Calculated properties

r2SCAN meta-GGA gives RbAsS2 in Cc (-1% biaxial strain in the (010) plane) a lowest zone-center optical phonon frequency (negative if imaginary) of 30.37 1/cm, an average ε$_∞$ of 3.969 and a n$_∞$ (orientational average) of 1.992.
r2SCAN meta-GGA gives Mg$_3$HgZn$_2$S$_2$Se$_4$ in P1 an electron effective mass of 0.18 m₀.
r2SCAN meta-GGA predicts that LaLuNb$_2$O$_8$ in Cm (+2% biaxial strain in the (001) plane) has a volume of 13.7 Å³ per atom.
PBEsol+D3(BJ) predicts that K2Li4BiSb in Pmm2 (remark: doubtful: it relaxed to a cell whose proportions differ from the given one's by over 8%) has a directional harmonic mean hole mass ⟨1/m$_h$*⟩⁻¹ of 0.264 m₀.
SevenNet-0 (machine-learned potential) predicts that MoWN in Pmmn has a ΔH$_f$ of -0.26 eV per atom.
DFT-LDA gives Cu2HgSnS4 in I-42m (-2.4% uniaxial strain along [100]) a strain energy E$_s$ of 1.601 meV atom⁻¹ and a tension-positive uniaxial stress of -0.980 GPa.
PBE0 predicts that ordered AlP$_{0.4}$As$_{0.6}$ in I$\bar{4}$m2 (-2% biaxial strain in the (110) plane) has a theoretical VBM–CBM gap of 2.61 eV.
PBEsol+SOC predicts that Fe$_2$Pd$_2$Al in R$\bar{3}$m has a D(E) averaged from about 0.2 eV below to about 0.2 eV above E$_F$ of 0.827 states/eV per atom, a largest atomic spin magnetic moment of 2.718 μB and a largest absolute orbital contribution to an atom's magnetic moment of 0.057 μB.
GW (G₀W₀@r2SCAN) gives Pb$_3$Se$_2$Te in P2$_1$/m a theoretical direct gap E$_g$,dir of 0.951 eV.
SevenNet-0 (machine-learned potential) predicts that Ba$_2$CdH$_6$ in P$\bar{3}$m1 has a lowest zone-center optical phonon frequency (negative if imaginary) of -204.2 1/cm.
HSE06 hybrid DFT predicts that CdI2-type HfSe$_2$ (+3.6% shear strain between [1-100] and [11-20]) has a theoretical direct gap E$_g$,dir of 1.962 eV. In experiments on unstrained HfSe2 (1T, P-3m1), the smallest direct gap is 2.02 eV (reflectivity).
DFT (PBEsol) predicts that Cs$_2$NaRhI$_4$Br$_2$ in C2/m has a G$_{VRH}$ of 4.20 GPa, an aggregate Young's modulus Y (VRH) of 10.68 GPa, a ν$_H$ of 0.271, an aggregate compressional wave velocity V$_P$ of 1.705 km s⁻¹ and a transverse elastic wave velocity in the polycrystal of 0.955 km s⁻¹.